Within PBEsol, Au3PS4 (P-43m) (remark: without LO-TO splitting) is found to have a highest zone-center phonon of 405 cm-1. HfPdAg (I4mm) was studied in MACE-MPA-0 (machine-learned potential) (remark: without LO-TO splitting), where its highest zone-center phonon equals 176 cm-1. tetragonal Sn3CdO4 (I4mm, No. 107) was studied in MACE-MPA-0+D3(BJ) (machine-learned potential) (remark: without LO-TO splitting), where its highest zone-center phonon equals 475 cm-1. tetragonal GaHgCdCuSe4 (I-4, No. 82) was studied in PET-OMAD-S (machine-learned potential) (remark: without LO-TO splitting), where its highest zone-center phonon equals 224 cm-1. hexagonal LuNaTe2 (P6_3/mmc, No. 194) was studied in PBEsol (remark: without LO-TO splitting), where its highest zone-center phonon equals 180 cm-1. orthorhombic Al2NiV2B2 (Cmmm, No. 65) was studied in SevenNet-l3i5 (machine-learned potential) (remark: without LO-TO splitting), where its highest zone-center phonon equals 848 cm-1. Within PET-OMat-S (machine-learned potential), tetragonal Ni7Fe6Mn (P4/mmm, No. 123) (remark: without LO-TO splitting) is found to have a highest zone-center phonon of 282 cm-1. Within SevenNet-0 (machine-learned potential), cubic Fe2ZrGe (Fm-3m, No. 225) (remark: without LO-TO splitting) is found to have a highest zone-center phonon of 194 cm-1. trigonal Ti2HfS2Se4 (P3m1, No. 156) was studied in rev-vdW-DF2 (remark: without LO-TO splitting), where its highest zone-center phonon equals 330 cm-1. Within PBE0, trigonal GaSrSiH (P3m1, No. 156) (biaxially strained by +2.4% in the (10-10) plane) (remark: without LO-TO splitting) is found to have a highest zone-center phonon of 1126 cm-1. Within SevenNet-0 (machine-learned potential), tetragonal SnRh6Mo (P4/mmm, No. 123) (remark: without LO-TO splitting) is found to have a highest zone-center phonon of 204 cm-1. Within PBEsol, monoclinic Zn3Au8 (C2/m, No. 12) (remark: without LO-TO splitting) is found to have a highest zone-center phonon of 158 cm-1. rhombohedral SnInCu (R-3m, No. 166) was studied in PBEsol (remark: without LO-TO splitting), where its highest zone-center phonon equals 181 cm-1. tetragonal RbCsBrI (P4/mmm, No. 123) (ε_[100] = -2%, uniaxial) was studied in PET-OMAD-S (machine-learned potential) (remark: without LO-TO splitting), where its highest zone-center phonon equals 85 cm-1. Within EAM (force field), hexagonal AlCu2Ti (P6_3/mmc, No. 194) (remark: without LO-TO splitting) is found to have a highest zone-center phonon of 287 cm-1. LaCdPS (R-3m) was studied in BEEF-vdW (remark: without LO-TO splitting), where its highest zone-center phonon equals 265 cm-1. trigonal SnHfSe4 (P-3m1, No. 164) (biaxially strained by -1% in the (0001) plane) was studied in r2SCAN+D3(BJ) (remark: without LO-TO splitting), where its highest zone-center phonon equals 269 cm-1. rhombohedral CuSbS2 (R3m, No. 160) was studied in MACE-MPA-0 (machine-learned potential) (remark: without LO-TO splitting), where its highest zone-center phonon equals 325 cm-1. As measured, CuSbS2 (chalcostibite, Pnma) has a highest zone-centre phonon of 335 cm⁻¹ (film, Raman). Within LDA, trigonal CoTeBr (P3m1, No. 156) (remark: without LO-TO splitting) is found to have a highest zone-center phonon of 281 cm-1. Within MACE-MPA-0 (machine-learned potential), trigonal Hg2CdMgTe4 (P3m1, No. 156) (remark: without LO-TO splitting) is found to have a highest zone-center phonon of 241 cm-1. monoclinic Tl2Li2SiS6 (Cc, No. 9) was studied in SevenNet-0 (machine-learned potential) (remark: without LO-TO splitting), where its highest zone-center phonon equals 482 cm-1. Sn3Ge12Pb (P3m1) was studied in MACE-MPA-0 (machine-learned potential) (remark: without LO-TO splitting), where its highest zone-center phonon equals 250 cm-1. Within PBEsol, high-pressure UO3 (+3.6% shear deformation between [100] and [010]) (remark: without LO-TO splitting) is found to have a highest zone-center phonon of 777 cm-1. Within PET-OMat-S (machine-learned potential), rhombohedral Al2Ga3In2Sb7 (R3m, No. 160) (remark: without LO-TO splitting) is found to have a highest zone-center phonon of 309 cm-1.